According to r²SCAN+U, Bi₂FeO₆ (bismuth iron oxide) (P321, No. 150) has a bulk modulus B0 of 144 GPa.

According to HSE06, MgZrN2 (I41/amd) has a calculated minimum direct band gap of 1.58 eV and a calculated E_gap with SO coupling of 1.56 eV.

At the Ziman's formula (on r²SCAN's electron-phonon coupling, with PBEsol's spin-orbit correction) level, Sc₂HfN₂ (scandium hafnium nitride) (Immm, No. 71) shows a d ln ρe-ph/dT at T = 300 K (r2SCAN, SOC-corrected where applicable) of 0.445 % per K.

According to r²SCAN+U, Cu2Mg(PO4)2 (P-1) has a calculated density of 4.05 g cm⁻³ and a formation energy with respect to competing phases of 23 meV atom⁻¹.

At the r2SCAN level, Mn₃P (manganese phosphide) (I-4, No. 82) shows a bulk modulus B0 of 76 GPa.

According to G0W0 with the Bethe-Salpeter equation (from r²SCAN), KNaNb₂O₆ (potassium sodium niobium oxide) (Pm, No. 6) has an energy of the lowest-lying direct excitonic state at the G₀W₀+BSE level of 3.68 eV and a calculated Eb of the optical-gap exciton of 0.36 eV.

According to r2SCAN, InPaO4 (I41/amd) has a calculated density of 9.14 g cm⁻³, a formation energy with respect to competing phases of 54 meV atom⁻¹ and an E_coh per atom of 6.32 eV atom⁻¹.

At the derived from perturbation theory for the dielectric response (r²SCAN) level, CdIn₂Se₄ (cadmium indium selenide) (I-42m, No. 121) shows a maximum principal refractive index n_max of 2.62 and an average Born effective charge of In of 2.80 e.

According to DD-RSH-CAM with spin-orbit coupling, NaLaTiO4 (P4/nmm) has a calculated VBM–CBM gap of 5.91 eV.

At the HSE06 level, spinel CdIn2O4 (Fd-3m) shows a volume per atom of 13.9 Å^3/atom. As measured, it has a volume of 13.75 Å³/atom (diffraction).

According to r2SCAN, luzonite-type AlGa₃As₄ has a bulk modulus B0 of 73 GPa.

According to r2SCAN, Ca₂Y₂Al₄O₁₁ (calcium yttrium aluminum oxide) (Cm, No. 8) has a modulus of rigidity of 98 GPa and a Young's modulus of elasticity of 246 GPa.

According to Boltzmann equation in r²SCAN+U, Cu3VO6 (Cmc21) has a wave-like tunneling fraction of the lattice thermal conductivity at 300 K from the Boltzmann transport equation with r2SCAN+U of 33.00 % and a mode-averaged phonon linewidth normalized by frequency at 300 K in r2SCAN with a Hubbard U correction of 7.0 %.

According to r2SCAN, Sc₂SnTe₄ (scandium tin telluride) (C2/m, No. 12) has a net spin moment of 0.00 Bohr magnetons per atom.

At the HSE06+D3 level, α-ZnCl₂ shows a net spin moment of 0.00 Bohr magnetons per atom.

According to AMSET without the carriers' screening of phonons (r²SCAN's bands fitted to HSE06's, with spin-orbit coupling), Cu2MgSiS4 (Pmn21) has a Fröhlich scattering fraction for holes in the impurity-free crystal at 900 K of 96 %, a p-type power factor anisotropy at 900 K (AMSET, best-axis peak over worst-axis value at the same doping) of 3.2, an AMSET best-axis power factor S²σ at optimal hole doping at 900 K of 14.9 μW/(cm K²), a p-type conductivity at p = 10¹⁹ cm⁻³ and 900 K (AMSET) of 5 S/cm and an AMSET-calculated mobility at 900 K for a hole concentration of 10¹⁹ cm⁻³ of 3 cm2/V·s.

According to r²SCAN+rVV10, the (10-17) face of Y₂N (yttrium nitride) (R-3m, No. 166) has a surface energy of 1.32 J/m^2.

According to r2SCAN, the (20-3) face of Sc-Pd-In compound Sc₄Pd₂In₅ (P2/m, No. 10) has a surface energy of 1.18 J/m^2.

According to r2SCAN, Pd5Si2 (C2/c) has a calculated VBM–CBM gap of 0.00 eV.

At the strained cells' stresses (r²SCAN) level, Ag2CdSiSeS3 (Cm) shows a longitudinal modulus used as AMSET input of 81 GPa.

At the HSE06, on the structure from r²SCAN+U level, Li₇W₅O₁₆ (lithium tungsten oxide) (P1, No. 1) shows an ε_inf of 4.77.

At the r²SCAN+rVV10 level, Sn₂SeS (P2₁/c, No. 14) shows a calculated density of 5.58 g cm⁻³, a formation energy with respect to competing phases of 3 meV atom⁻¹ and an E_coh per atom of 3.67 eV atom⁻¹.

According to Boltzmann equation in r²SCAN+U, O'3-NiNaO₂ (C2/m, No. 12) (remark: without scattering by spins) has a ratio of κph along the most conductive direction to that along the least conductive (300 K, Boltzmann equation, r²SCAN+U) of 3.62, a lattice thermal conductivity along the least conductive direction at 300 K (BTE, r2SCAN+U) of 8.34 W/m·K, a κl,avg (300 K, phonon BTE, r2SCAN+U) of 17.28 W/m·K and a r2SCAN+U direction-averaged lattice thermal conductivity κL for 20 nm grains at 300 K of 8.64 W/m·K.

At the r2SCAN level, Tm₃PbC (thulium lead carbide) (Pm-3m, No. 221) shows a volume per atom of 22.2 Å^3/atom.